Simulation summary

RbLiS2 (P3m1) was studied in DFT-PBEsol, where its computed E_gap equals 1.38 eV.
A sheet of aluminum antimonide was studied in HSE06@PBE, where its computed E_gap equals 1.28 eV.
HZO (P-4m2) was studied in GW (G₀W₀@PBE), where its computed E_gap equals 5.89 eV.
MgCd3Zn4O8 (Pm) ([001] axis strained uniaxially by +0.75%) was studied in B3LYP, where its computed E_gap equals 2.19 eV.
Within GW (G₀W₀@PBEsol), ZnS (F-43m) (on the lattice of ZnSe) is found to have a computed E_gap of 2.56 eV. Measurements on unstrained ZnS (sphalerite, F-43m) find a band gap of 3.6 eV.
GdRu3 (Pm-3m) was studied in DFT-PBEsol, where its computed E_gap equals 0.00 eV.
Within DFT (LDA), Ni2In-type MnNiGe ((0001) in-plane biaxial strain of -3%, no out-of-plane cell relaxation) is found to have a computed E_gap of 0.00 eV.
Within LDA (VWN), PtCu5 (P2/m) is found to have a computed E_gap of 0.00 eV.
Within DFT (LDA), TiFe3Ge8 (C222) is found to have a computed E_gap of 0.00 eV.
InGa3Al2N6 (Cm) (biaxially strained by -2% in the (001) plane) was studied in DFT-PBE, where its computed E_gap equals 1.71 eV.
CuAlCl2Br2 (Cm) was studied in DFT-HSE06, where its computed E_gap equals 3.17 eV. In the lab, CuAlCl2Br2 (alloy, P-42c) shows an optical gap of 4.39 eV (diffuse reflectance onset).
Within DFT-PBEsol, SrHg (Cmcm) is found to have a computed E_gap of 0.00 eV.